First-principles data

Q: What does vdW-DF2 give for rhombohedral antimony telluride [R-3m] (+2.4% shear strain between [1-100] and [11-20])?
A: The strain energy is 1.421 meV/atom and the shearing stress is 0.499 GPa.

Q: What does r2SCAN give for Zn4Sb2IBr [I-4] (remark: without LO-TO splitting)?
A: The highest Γ-point phonon frequency is 243 cm-1.

Task: estimate the PET-MAD-S 1.6 (machine-learned potential) result for MgZn4Se3Te2 [Cm] (+1% biaxial strain in the (001) plane).
Answer: average volume per atom 26.0 Å^3/atom

Experiment gives MgGeN2 (Pna21) a band gap of 4.28 eV (film, optical transmittance).
Task: estimate the WC result for magnesium germanium nitride [I-42d].
Answer: calculated band gap 2.46 eV

Q: What does PET-MAD-S 1.6 (machine-learned potential) give for YInN2 [Pmn21]?
A: The incompressibility is 121 GPa.

Experiment gives unstrained KN3 (I4/mcm) a static permittivity of 6.9.
Task: estimate the r2SCAN result for tetragonal potassium azide [I4/mcm] (-2% uniaxial strain along [100]).
Answer: static dielectric constant 5.1

Task: estimate the r2SCAN result for Mg4VSbAs6 [Cm] (remark: without LO-TO splitting).
Answer: highest Γ-point phonon frequency 345 cm-1

Q: What does r2SCAN give for AgIrCu [P4/nmm]?
A: The formation energy is 0.26 eV/atom.